PTO (PbTiO₃) [Amm2, #38], lattice parameters set to BaTiO₃ values; PBEsol; average electron effective mass 0.89 m₀
Cs₂HgS [Fm3̄m, #225]; r2SCAN; mean atomic volume 37.8 A^3/atom
Al₃IrMn₃Sn [P6̄m2, #187]; PBE; cell parameter a 5.384 Å; length of lattice vector c 4.558 Å; theoretical density 8.077 g/cm³; avg. NN distance rNN 2.647 Å; min. Ir–1NN distance 2.693 Å; maximum first-shell Ir–neighbour separation r_max 2.748 Å
tungsten disulfide (WS₂) [P6₃/mmc, #194]; GFN1-xTB (tight binding); lowest zone-centre optic mode frequency (negative when imaginary) 23.71 1/cm
AlFMnO₅Sr₂ [Pmmm, #47]; r2SCAN (remark: not the ground state; doubtful: it includes the strain energy of another functional's geometry); ΔHf -3.05 eV/atom
K₂O₆SnW [Fm3̄m, #225]; PET-OMat-S (machine-learned potential); lowest zone-centre optic mode frequency (negative when imaginary) 124.0 1/cm
MnZnSe2 [P3m1], -2.4% biaxial strain in the (11-20) plane; AM05; magnetic moment 1.25 μB per atom
Ge₂PbSi [P3m1, #156], uniaxially strained by -2.25% along [0001], zero transverse strain; SevenNet-0 (machine-learned potential); strain energy Es 3.011 meV per atom; uniaxial stress σ (positive in tension) -1.589 GPa
HfOSSn [P3m1, #156]; PBEsol; lowest zone-centre optic mode frequency (negative when imaginary) -55.07 1/cm
B2 PdTi [Pm3̄m, #221]; EAM (force field); shear modulus (VRH average) 29.67 GPa; Hill Young's modulus EH 83.52 GPa; elastic stiffness c11 155.3 GPa; elastic stiffness c12 147.9 GPa; elastic stiffness c44 81.90 GPa; Poisson's ratio (Voigt–Reuss–Hill average) 0.407
Li₂Mn₃O₈Zr [Cc, #9]; PBE+U; magnetic moment 0.00 μB per atom
AsGaIn₃PSb₂ [Pmm2, #25], uniaxial strain ε = -1% along [001]; PBE+D3; computed electronic band gap 0.00 eV
2H-copper gallium oxide [P6₃/mmc, #194]; PBEsol; mean atomic volume 10.9 A^3/atom; vs measured: CuGaO2 (R-3m): volume = 11.32 Å³/atom (diffraction)
Mo₂NbNi [Fm3̄m, #225], lattice parameters set to TiNbMo₂ values; PBE (remark: doubtful); mean Fermi velocity ⟨vF⟩ 2.003 10⁵ m/s
AsGa₄PSb₂ [Pm, #6]; HSE06; computed min. direct gap 0.425 eV
Bi2FeAlO6 [C2/m], at 4 GPa; PET-OMat-S (machine-learned potential); mean atomic volume 11.2 A^3/atom